First-principles data

Compound; Space group; System; expt.; Functional; Remark; Calculated VBM–CBM gap [eV]
ScHBrI; R3m, No. 160; -; -; vdW-DF-cx; -; 2.17
Hf2WAu; P4/mmm, No. 123; -; -; HSE; -; 0.00
In2SbTe; P4/mmm, No. 123; -; -; GGA-PBEsol; -; 0.00
CaS3; Aea2, No. 41; -; -; mTASK; -; 2.06
TaRuNiAl; F-43m; -; -; rMS-RPBEl; -; 0.00
cubic HgTe; F-43m, No. 216; (110) in-plane biaxial strain of +1.5%; unstrained HgTe (F-43m): band gap = 0.0 eV (300 K); vdW-DF3-opt2; -; 0.00
AgCN; P6mm, No. 183; -; -; GW (G0W0 from r2SCAN); -; 2.82
TiNiGe; P-62m, No. 189; -; -; LDA; -; 0.00
K3ClBr2; P-3m1, No. 164; external pressure of 1.5 GPa; -; DD-RSH-CAM; -; 8.11
BiO2; C2/c; -; optical gap = 2.0 eV (monoclinic, powder, UV-Vis diffuse reflectance); GGA-PBEsol; -; 1.18
rock-salt BaTe; -; -; -; HSE06@PBE; -; 2.16
Fe3InAl2; P4/mmm, No. 123; -; -; r²SCAN; -; 0.00
Mg2SiO4; P-3m1, No. 164; -; Mg2SiO4 (forsterite, Pnma): band gap = 8.8 eV; LDA; -; 4.74
Zr4V3CrGe4; C2/m; at 15 GPa; -; optPBE-vdW; -; 0.00
InSb2O4Br; P4/mmm, No. 123; -; -; evGW0@r2SCAN; -; 1.98
B2NP; Pmc2_1, No. 26; (100) in-plane biaxial strain of -3.6%, no out-of-plane cell relaxation; -; TASK; -; 0.93
Ir2RhCu; Pmm2, No. 25; fixed Ir2RhPt cell; -; HSE; -; 0.00
OsB; I4_1md, No. 109; -; -; LDA; -; 0.00
zincblende MgTe; -; ε = +2% along [110], all other strain components zero; unstrained MgTe (F-43m): band gap = 3.5 eV (quoted in the Experimental column of Table 1); GLLB-SC; -; 4.30
HfZr2N3; P-6m2, No. 187; fixed HfNb2N3 cell; -; MS2; -; 0.00
Ta4SbC2As; P-6m2; -; -; HSE; -; 0.00
GaBAs2; R3m, No. 160; external pressure of 7.5 GPa; -; r²SCAN; -; 0.44
ordered Cd0.25Zn0.75Te; P-43m, No. 215; -; -; SCAN; -; 1.36
Rb2ZrCl2I4; C2/m; +1.5% biaxial strain in the (001) plane; -; HSE; -; 2.97
Rb2SrPb2Se4; C2/m, No. 12; -; -; r2SCAN0; -; 2.45
Zr2PtNiGe2; R3m, No. 160; -; -; CAM-B3LYP; -; 3.39
YRhIn2; Cmcm; -; -; HSE; -; 0.00
hexagonal CdTe; -; -; CdTe (P63mc): band gap = 1.47 eV (film, UV-Vis absorption); HSE; -; 1.54
ordered InP0.75Sb0.25; Amm2, No. 38; -; -; r2SCAN+D3(BJ)-ATM; doubtful: so small a gap may close between the k-points; 0.04
LiY2O3H; Immm, No. 71; -; -; mBEEF; -; 2.71
NbO-type WN; -; (001) in-plane biaxial strain of +1%; -; HSE; -; 0.00
SnSe2; Fdd2, No. 43; -; SnSe2 (phase not stated): band gap = 1.0 eV (single crystal, indirect); DD-r2SCANH; -; 2.26